Simulation summary

## Pd₂CaAs₂ [I4/mmm]
DFT (PBE) results
volume: 19.5 Å³/atom

## HfTeF₂ [P4/mmm], +1% biaxial strain in the (001) plane
PET-MAD-S 1.6 (machine-learned potential) results
volume: 24.5 Å³/atom

## BiAgSCl₂ [Cmcm]
PBE+D3(BJ) results
volume: 23.7 Å³/atom
observed: volume = 24.02 Å³/atom (diffraction)

## Hf2Zr2S3Se5 [P3m1], +3% biaxial strain in the (0001) plane
DFT-LDA results
volume: 23.8 Å³/atom

## In₇NP₃As₃ [Imm2], -0.75% biaxial strain in the (001) plane
GFN1-xTB (tight binding) results
volume: 25.3 Å³/atom

## SiHfSe₄ [Cmmm]
PET-OMAD-S (machine-learned potential) results
volume: 22.8 Å³/atom

## PtCs₂Ge₂ [P3̄m1]
MS2 results
volume: 45.0 Å³/atom

## PtK₂H₆ [Fm3̄m], +1.2% biaxial strain in the (110) plane
DFT (PBE) results
volume: 15.4 Å³/atom

## 1T-SnS₂
PBEsol+D3 results
volume: 21.9 Å³/atom

## Ni
DFT (PBEsol) results
volume: 10.4 Å³/atom
observed: volume = 10.94 Å³/atom (293 K, diffraction)

## RuPtIr2Si8 [P2/m], at 2.5 GPa
optB88-vdW results
volume: 15.6 Å³/atom

## SnGe [I-4m2], at 4 GPa
PET-OMat-S (machine-learned potential) results
volume: 22.4 Å³/atom

## ilmenite-type MnSnO₃, at 7.5 GPa
PET-OMat-S (machine-learned potential) results
volume: 12.0 Å³/atom
observed: MnSnO3 (R-3) at ambient pressure: volume = 12.02 Å³/atom (diffraction)

## PtRhNiAl3 [P3m1]
DFT (PBEsol) results
volume: 13.2 Å³/atom

## WTi₂C₂Si [P6₃mc]
PET-MAD-S 1.6 (machine-learned potential) results
volume: 11.9 Å³/atom

## In₂Ni₄MnLu [R3̄m], +1.6% biaxial strain in the (0001) plane
DFT (PBE) results
volume: 15.6 Å³/atom

## RuSrO₃ [I4/mcm]
PET-OMat-S (machine-learned potential) results
volume: 12.4 Å³/atom
observed: RuSrO3 (Pnma): volume = 12.08 Å³/atom (diffraction)

## In₂YLu [Fm3̄m]
DFT (PBE) results
volume: 26.0 Å³/atom

## ordered Sc₀.₅Al₀.₅N [P6̄m2]
DFT (PBE) results
volume: 11.9 Å³/atom

## scrutinyite-type SnO₂, -2% biaxial strain in the (010) plane
PET-MAD-S 1.6 (machine-learned potential) results
volume: 11.6 Å³/atom
observed: unstrained SnO2 (P42/mnm): volume = 11.92 Å³/atom (diffraction)

## MoCrN₂ [P3m1], P3m1 order with 12% unlike pairs
MACE-MPA-0 (machine-learned potential) results
volume: 9.3 Å³/atom

## BaS [F-43m]
DFT (PBEsol) results
volume: 42.0 Å³/atom
observed: BaS (Fm-3m): volume = 32.58 Å³/atom (diffraction)

## LiCd [Pm-3m], at 1 GPa
CHGNet 0.3.0 (machine-learned potential) results
volume: 18.0 Å³/atom

## 2H-NbSe₂ [P6₃/mmc], -0.5% biaxial strain in the (0001) plane
r2SCAN+D3(BJ) results
volume: 21.5 Å³/atom
observed: unstrained NbSe2 (P63/mmc): volume = 21.44 Å³/atom (diffraction)